According to HSE, a neutral Ca-site vacancy (VCa) (6-fold site) in calcium rhodium silver oxide (Ca2Rh3AgO8) [R3m, No. 160] (56-atom cell) (remark: doubtful: the run may have ended in a false, metastable or unconverged electronic or spin state) has a calculated widest gap near the Fermi level of 0.432 eV, a calculated gap between filled and empty levels of 0.000 eV, a net spin moment of the cell of 4 μB and a largest spin moment on one atom of 0.553 μB.
At the HSE level, Ir at the Pt position (IrPt) in sudovikovite (PtSe2) (1 in 18) shows a density of states within about 0.4 eV of the Fermi level of 0.087 states/eV per atom.
According to WC, the (110) surface of Ti3Ni5 [P4/mmm] (10.8 Å film) has a density of states within about 0.2 eV of the Fermi level of 0.753 states/eV per atom.
According to AM05, intermetallic Ta2NbWCo2 [Fmm2, No. 42] has a density of states within about 0.4 eV of the Fermi level of 0.929 states/eV per atom.
At the r2SCAN+SOC level, the (11-20) face of Al2InPSb2 [P3m1, No. 156] (6.4 Å film) shows an ionization potential of 5.18 eV.
At the PET-OMat-S (machine-learned potential) level, PtIn5 [I4/mcm] shows a formation energy of -0.20 eV per atom.
At the GGA-PBEsol level, lanthanum cobalt gallium germanide (La3CoGa3Ge2) [P-62m, No. 189] shows a density of states within about 0.2 eV of the Fermi level of 0.484 states/eV per atom, a spin polarisation near the Fermi level of 6.33 %, a shear modulus (Hill average) of 43.10 GPa, a Young's modulus (Hill average) of 108.7 GPa, an elastic constant C11 of 108.8 GPa and an elastic constant C12 of 49.63 GPa.
At the r2SCAN+D3(BJ) level, a neutral Hf vacancy (next to 6 Te) in Hf2TaSe3Te3 [P3m1] (36-atom cell) shows a mean outward shift of the defect site's first shell of neighbours of -0.059 Å and a largest shift of a host atom of 0.062 Å.
At the r²SCAN level, the (11-20) surface of Ge5Si4C [R3m] (3.8 Å film) shows an ionization potential of 4.83 eV.
According to GGA-PBEsol, H at the O position (HO) (4-fold site) in fergusonite NbGdO4 (6.25% H) has a calculated widest gap near the Fermi level of 3.036 eV and a calculated gap between filled and empty levels of 0.165 eV. Measurements on undoped NbGdO4 (monoclinic fergusonite, C2/c) find a band gap of 4.93 eV (powder, UV-vis diffuse reflectance).
According to HSE, a (100) film of Sc2Se (about 7 Å thick, with In for the outermost Sc) (remark: doubtful) has a work function of 4.41 eV.
At the HSE level, tavorite-type FeLiSO4F shows a calculated gap between filled and empty levels of 4.145 eV and a largest spin moment on one atom of 3.587 μB.
At the HSE level, the (100) face of tantalum niobium oxide (TaNb2O6) [P4_2/mnm, No. 136] (9.8 Å film) shows an ionization potential of 5.66 eV.
According to r²SCAN, a neutral Pd-on-In antisite in MnPd6In [P4/mmm] (32-atom cell) has a mean outward shift of the defect site's first shell of neighbours of -0.017 Å and a largest shift of a host atom of 0.019 Å.
According to HSE, the (001) surface of monoclinic LaTaO4 [P21/c] (11.5 Å film) has an ionization potential of 6.67 eV.
According to LDA, P substituting for S in MgAg2TiS4 [I-4] (1 in 16) (remark: doubtful: the moment doesn't fit the electron count, so bands are partly filled on this k-mesh) has a net spin moment of the cell of 0.831 μB and a largest spin moment on one atom of 0.151 μB.
At the HISS level, Sn at the Ga position (SnGa) in indium gallium antimonide (In2GaSb3) [C2/m, No. 12] (1 in 4) shows a density of states within about 0.4 eV of the Fermi level of 0.285 states/eV per atom.
At the TM level, hafnium aluminum phosphide (Hf4AlP) [P4/mcc, No. 124] shows a density of states within about 0.4 eV of the Fermi level of 0.605 states/eV per atom.
At the GGA-PBEsol level, PtSbAs [P2_1/c, No. 14] shows a bulk modulus of 128 GPa.
According to HSE, the (10-10) face of intermetallic KPbBi [P6_3mc, No. 186] (4.0 Å film) has an ionization potential of 4.30 eV.
At the r²SCAN level, intermetallic PtCu2Al2 [P3m1, No. 156] shows a volume of 14.7 Å³ per atom.
At the HSE level, neutral N in an interstitial position (N_i) in scandium bismuth telluride (Sc5BiTe4) [Immm, No. 71] (30-atom cell, from the pure elements) (remark: doubtful: it includes the strain energy of another functional's geometry) shows a formation energy of -2.23 eV.
According to PET-OMAD-S (machine-learned potential), Ga7N3Sb3As [P1, No. 1] has a volume of 18.7 Å³ per atom.
According to MEAM (force field), intermetallic Pt7Cu4 [P-1, No. 2] has a bulk modulus of 215 GPa.
According to HISS, the (010) face of yttrium iridium germanide (YIrGe) [Pnma, No. 62] (6.4 Å film) has a calculated band gap of 0.00 eV.
At the r2SCAN+SOC level, a neutral Sb-site vacancy (VSb) in InSbTe2 [P4/mmm, No. 123] (32-atom cell, from the pure elements) (remark: doubtful: it includes the strain energy of another functional's geometry) shows a formation energy of -0.40 eV.
At the mTASK level, CoPd2Ni5 [R3m] shows a density of states within about 0.4 eV of the Fermi level of 1.054 states/eV per atom, a spin polarisation near the Fermi level of -74.35 % and a largest spin moment on one atom of 2.137 μB.
At the r2SCAN-L level, Ca at the Y position (CaY) (14-fold site) in intermetallic Y6AuAg5 [P2/m, No. 10] (1 in 12) (remark: doubtful: it includes the strain energy of another functional's geometry) shows a substitution energy of 0.03 eV.
At the OFR2 level, a neutral Hf-site vacancy (VHf) in hafnium titanium tin sulfide (HfTiSnS6) [P3m1, No. 156] (36-atom cell, from the pure elements) (remark: doubtful: it includes the strain energy of another functional's geometry) shows a formation energy of 9.31 eV.
At the GGA-PBEsol level, Sc2SbAsO8 [P-1, No. 2] shows a mean electron effective mass of 0.48 electron masses.
At the LDA level, Sn at the Si position (SnSi) (site 3 of 5) in Ge2Si5C5 [P3m1, No. 156] (1 in 20) shows a density of states within about 0.4 eV of the Fermi level of 0.116 states/eV per atom.
According to r²SCAN, the (001) face of titanium zinc oxide (Ti3Zn2O) [P4_132, No. 213] (8.4 Å film) has a work function of 3.70 eV.